With DFT-PBEsol, we obtain for TaNbAsP (Imm2) (-1.6% biaxial strain in the (100) plane) a longest distance from Nb to its first shell of neighbours of 2.573 Å and a strain normal to the (100) plane of 1.429 %. Calculations on CaCu2O2 (I41/amd) (-1.6% uniaxial strain along [110]) with DFT-r2SCAN yield an energy relative to the unstrained cell of 0.813 meV/atom and a uniaxial stress, positive in tension of -1.057 GPa. Calculations on Hf1 La2 O6 Pb1 (R-3) (at 3 GPa) with PBEsol+SOC yield a hole mass (harmonic mean over directions) of 0.857 m_e. Calculations on zinc tungstate (ZnWO4) (P2/c) with DFT-PBEsol yield a mean electron mass of 1.37 electron masses. Calculations on α-LiGaO2 (R-3m) (+1.2% uniaxial strain along [11-20]) with PBE0@PBE yield a calculated band gap of 6.37 eV. As measured, unstrained LiGaO2 (orthorhombic, Pna21) has a band gap of 5.6 eV. With DFT-PBE, we obtain for Pt10AuAlP2 (Pmmm) (+2.25% biaxial strain in the (001) plane) a volume of 15.8 Å³ per atom. Calculations on TiMoN2 (P-3m1) with DFT-PBEsol (remark: without LO-TO splitting) yield a top optical phonon of 623 cm⁻¹. Calculations on Au1 Fe9 Sn2 (Cmmm) with MACE-MPA-0 (machine-learned potential) yield a bulk modulus of 148 GPa. With DFT-PBEsol, we obtain for Ag2PbSi (P63/mmc) a density of 8.695 g/cm³, a mean distance to the nearest neighbour of 2.803 Å, a lattice constant a of 4.837 Å, a lattice constant c of 8.501 Å and a mean distance from the Ag site to its 11 nearest neighbours of 3.077 Å. Calculations on Cd3Mg3S5Te (P3m1) with DFT-PBEsol yield a lattice constant a of 4.145 Å, a lattice constant c of 20.20 Å, a density of 3.858 g/cm³, a mean distance to the nearest neighbour of 2.499 Å, a shortest distance from Cd to its first shell of neighbours of 2.509 Å and a longest distance from Cd to its first shell of neighbours of 2.802 Å. With PET-OMat-S (machine-learned potential), we obtain for cubic STO (+0.8% biaxial strain in the (001) plane) a volume of 12.4 Å³ per atom. When unstrained SrTiO3 (Pm-3m) is measured, the volume is 11.85 Å³/atom (diffraction). Calculations on In1 N3 Si1 Zn1 (Cc) (+2.4% biaxial strain in the (001) plane) with MACE-MPA-0 (machine-learned potential) yield an energy relative to the unstrained cell of 13.08 meV/atom and a mean in-plane stress, positive in tension of 6.780 GPa. With DFT-r2SCAN, we obtain for Hf1 N2 Nb1 (P2/m) a density of states within about 0.4 eV of the Fermi level of 0.423 states/eV per atom and an energy relative to the C2/m order of 79.05 meV/atom. Calculations on MoAg (Cmmm) (+2.25% shear strain between [010] and [100]) with AM05 yield a calculated band gap of 0.00 eV. With DFT-PBEsol, we obtain for Mg5ZnS5Se (P2) (remark: doubtful) a mean electron mass of 0.23 electron masses. Calculations on Cu1 Rh3 Ta1 W1 (R3m) with MACE-MPA-0 (machine-learned potential) yield a volume of 14.8 Å³ per atom. Calculations on In1 N3 Sc1 Y1 (C2/m) with WC yield a calculated smallest direct gap of 0.991 eV. With DFT-PBE, we obtain for In2Al3N5 (R-3m) (-1.2% biaxial strain in the (0001) plane) a volume of 10.0 Å³ per atom. With DFT (LDA), we obtain for Br2 P2 Y2 Zn1 (R3m) (on the lattice of Y2CdP2Br2) (remark: doubtful: the gap is so narrow that the bands may be crossed or inverted) a calculated smallest direct gap of 0.156 eV. Calculations on TiGeSi2O8 (P3m1) (at 20 GPa) with GW (G0W0@PBE) yield a calculated band gap of 6.96 eV. Calculations on Al2 As1 P1 (P-4m2) with DFT-PBEsol yield an elastic Debye temperature of 442.7 K. Calculations on TaMo3N4 (P2/m) with PET-MAD-S 1.6 (machine-learned potential) yield a lowest optical phonon at the zone centre (negative if imaginary) of -211.5 cm⁻¹. With PET-OMat-S (machine-learned potential), we obtain for O8 Pb1 Si2 Sn1 (Imm2) (at 5 GPa) a volume of 10.5 Å³ per atom. With DFT-PBEsol, we obtain for Co2 Pt2 Ru1 Si10 (I4mm) (at 12 GPa) a lattice constant a of 3.746 Å, a lattice constant c of 28.72 Å, a density of 7.336 g/cm³, a mean distance to the nearest neighbour of 2.324 Å and a mean distance from the Pt site to its 8 nearest neighbours of 2.442 Å. With SCAN, we obtain for Ag1 Al6 Co3 Ir2 (P-3m1) a density of states within about 0.4 eV of the Fermi level of 0.423 states/eV per atom. With PET-OMAD-S (machine-learned potential), we obtain for N4 Sc3 Zr1 (Pm-3m) (remark: without LO-TO splitting) a top optical phonon of 537 cm⁻¹. Calculations on SnGeO4 (P2/c) (+1% biaxial strain in the (001) plane) with DFT-PBE yield a longest distance from Ge to its first shell of neighbours of 1.975 Å and a strain normal to the (001) plane of -0.778 %. Calculations on α-boron suboxide (+1.6% uniaxial strain along [1-100]) with DFT-PBEsol (remark: doubtful) yield a hole mass (harmonic mean over directions) of 0.533 m_e. With PBE+D3(BJ), we obtain for trigonal tellurium (P3121) (-2% uniaxial strain along [1-100]) a calculated band gap of 0.00 eV. Measurements on unstrained Te (P3121) find a band gap of 0.33 eV (298 K). With PBE0@PBE, we obtain for Ca4 Hf1 O6 (R-3c) a calculated smallest direct gap of 6.402 eV. With DFT-PBEsol, we obtain for Mg3 S5 Se1 Zn3 (P3m1) an energy of formation of -0.97 eV per atom. Calculations on Co1 Ni2 Ru1 Si8 (R-3m) with MACE-MPA-0 (machine-learned potential) yield a shear modulus (Hill average) of 39.11 GPa, a Young's modulus (Hill average) of 108.9 GPa, an elastic constant C11 of 214.4 GPa, an elastic constant C12 of 135.9 GPa, an elastic constant C13 of 140.2 GPa and an elastic constant C33 of 260.0 GPa.